Computed values

formula; space group; system; functional; result; experiment
Hf2S; P63/mmc; compare: mixture; PBE; "DFT-PBE atomic volume 19.55 Å³ per atom; ΔE_f (PBE) -1.026 eV/atom"; -
Ba2LuTaO6; Fm-3m; compare: mixture; PBE; "DFT-PBE atomic volume 15.06 Å³ per atom; ΔE_f (PBE) -3.171 eV/atom"; -
K2ZnF4; Fd-3m; compare: structure; PBE; "DFT-PBE atomic volume 18.35 Å³ per atom; ΔE_f (PBE) -2.539 eV/atom"; K2ZnF4 (I4/mmm): volume 15.42 Å³/atom (diffraction)
D88 Zr5Si3; -; compare: mixture; PBE; "DFT-PBE atomic volume 19.32 Å³ per atom; ΔE_f (PBE) -0.833 eV/atom"; volume 18.71 Å³/atom (diffraction), formation enthalpy -613 kJ/mol
TiNiSi; P-62m; compare: structure; PBE; "DFT-PBE atomic volume 13.22 Å³ per atom; ΔE_f (PBE) -0.812 eV/atom; largest local magnetic moment in PBE 0.00 μB"; TiNiSi (Pnma): volume 13.19 Å³/atom (diffraction)
rhombohedral KAsF6; R-3; compare: mixture; PBE; "DFT-PBE atomic volume 15.73 Å³ per atom; ΔE_f (PBE) -2.417 eV/atom"; volume 14.17 Å³/atom (291 K, diffraction)
KInO2; I-42d; compare: structure; PBE; "DFT-PBE atomic volume 18.89 Å³ per atom; ΔE_f (PBE) -1.505 eV/atom"; -
Li4ZnF6; C2; compare: mixture; PBE; "DFT-PBE atomic volume 9.89 Å³ per atom; ΔE_f (PBE) -2.750 eV/atom"; -
ZrIrSi; Pnma; compare: elements; PBE; "DFT-PBE atomic volume 16.21 Å³ per atom; ΔE_f (PBE) -1.125 eV/atom"; -
Ta4MoC5; I4/m; compare: mixture; PBE; "DFT-PBE atomic volume 11.07 Å³ per atom; ΔE_f (PBE) -0.444 eV/atom"; -
Pb2Th3O8; I4/mmm; compare: mixture; PBE; "DFT-PBE atomic volume 17.29 Å³ per atom; ΔE_f (PBE) -3.002 eV/atom"; -
CuPdPtS3; Imm2; compare: mixture; PBE; "DFT-PBE atomic volume 18.72 Å³ per atom; ΔE_f (PBE) -0.328 eV/atom"; -
CsLa2I5; I4/mcm; compare: mixture; PBE; "DFT-PBE atomic volume 42.77 Å³ per atom; ΔE_f (PBE) -1.419 eV/atom"; -
RbCN; Imm2; compare: mixture; PBE; "DFT-PBE atomic volume 27.42 Å³ per atom; ΔE_f (PBE) -0.262 eV/atom"; RbCN (Fm-3m): formation enthalpy -117 kJ/mol (298.15 K)
K2PtAt6; P4/mnc; compare: unasked; PBE; "DFT-PBE atomic volume 42.39 Å³ per atom; ΔE_f (PBE) -0.613 eV/atom"; -
double perovskite Ca3WO6; -; compare: structure; PBE; "DFT-PBE atomic volume 13.16 Å³ per atom; ΔE_f (PBE) -2.812 eV/atom"; volume 12.91 Å³/atom (diffraction), formation enthalpy -2930 kJ/mol, or -3.04 eV/atom (298 K, thermochemical tables)
Y3Pd4Si4; Immm; compare: mixture; PBE; "DFT-PBE atomic volume 18.00 Å³ per atom; ΔE_f (PBE) -0.958 eV/atom"; -
Ti3Pt3ZnSb2; P3m1; compare: mixture; PBE; "DFT-PBE atomic volume 19.59 Å³ per atom; ΔE_f (PBE) -0.697 eV/atom"; -
CrBO3; Pnma; compare: structure; PBE; "DFT-PBE atomic volume 9.12 Å³ per atom; ΔE_f (PBE) -2.118 eV/atom; largest local magnetic moment in PBE 2.36 μB"; CrBO3 (R-3c): volume 8.59 Å³/atom (diffraction)
LiPd2Si; Fm-3m; compare: mixture; PBE; "DFT-PBE atomic volume 13.17 Å³ per atom; ΔE_f (PBE) -0.691 eV/atom"; -
PbHfO3; R3c; compare: mixture; PBE; "DFT-PBE atomic volume 14.57 Å³ per atom; ΔE_f (PBE) -2.506 eV/atom"; PbHfO3 (Pbam): volume 14.12 Å³/atom (diffraction)
Sc6Rh8Pt8Si7; Fm-3m; compare: elements; PBE; "DFT-PBE atomic volume 15.48 Å³ per atom; ΔE_f (PBE) -1.026 eV/atom"; -
CrAsO4; I4_1md; compare: structure; PBE; "DFT-PBE atomic volume 9.92 Å³ per atom; ΔE_f (PBE) -1.471 eV/atom; largest local magnetic moment in PBE 2.17 μB"; CrAsO4 (phase not stated): formation enthalpy -1062.1 kJ/mol (298.15 K)
UMo4Ir15; R-3m; compare: mixture; PBE; "DFT-PBE atomic volume 15.04 Å³ per atom; ΔE_f (PBE) -0.364 eV/atom"; -